Calculated properties

[HSE06@PBE] Ge2Bi2Te5 [Cm], +2.25% uniaxial deformation along [100], cell otherwise fixed: calculated minimum vertical band gap = 0.650 eV
[LDA] Sn4AsF4Cl [Cm], pressure: 4.5 GPa (remark: doubtful: the gap is so narrow that the bands may be crossed or inverted): calculated minimum vertical band gap = 0.062 eV
[PBE0@PBE] ordered Sb2Se1.5S1.5 [Pmn21], -1.6% isotropic strain within the (010) plane: calculated minimum vertical band gap = 1.944 eV; vs experiment: Sb2Se1.5S1.5 (alloy, Pnma): band gap = 1.33 eV (nanostructure, optical absorption)
[HSE06@PBE] SnSiS2Se2, nanosheet, both in-plane lattice constants changed by +2.4%: calculated minimum vertical band gap = 1.324 eV
[PBEsol] GeScSbSe4 [I-4m2] (remark: doubtful: the gap is so narrow that the bands may be crossed or inverted): calculated minimum vertical band gap = 0.118 eV
[HSE06@PBE] GeF2 [Pnma], +3% axial strain in the [010] direction: calculated minimum vertical band gap = 5.628 eV
[GW (G₀W₀@PBE)] Li3Bi [P63/mmc], -1.6% axial strain in the [0001] direction: calculated minimum vertical band gap = 1.497 eV
[HSE06@PBE] YLuSe2F2 [R-3m], +1.6% isotropic strain within the (0001) plane: calculated minimum vertical band gap = 3.989 eV
[HSE06@PBE] ordered Cd0.75Zn0.25S [P-43m], +0.5% isotropic strain within the (001) plane: calculated minimum vertical band gap = 2.286 eV
[HSE06] LuBaPI2 [P-6m2], at 6 GPa: calculated minimum vertical band gap = 1.262 eV
[HSE06@PBE] Sn3GeO8 [C2/m], +3% biaxial strain in the (001) plane, other dimensions held: calculated minimum vertical band gap = 1.901 eV
[r2SCAN+D3(BJ)] ordered InSe0.75S0.25 [R3m]: calculated minimum vertical band gap = 0.620 eV
[HSE06] CuAu-I ordered InGaAs2 [P-4m2]: calculated minimum vertical band gap = 0.892 eV; vs experiment: Ga0.5In0.5As (alloy, F-43m): band gap = 0.75 eV
[PBEsol] Zn6Te5Se [P31m]: calculated minimum vertical band gap = 1.080 eV
[PBE] Sc2AlN3 [P-3m1]: calculated minimum vertical band gap = 1.845 eV
[optB86b-vdW] Cd2ZnCl6 [C2/m], +0.8% isotropic strain within the (010) plane: calculated minimum vertical band gap = 3.644 eV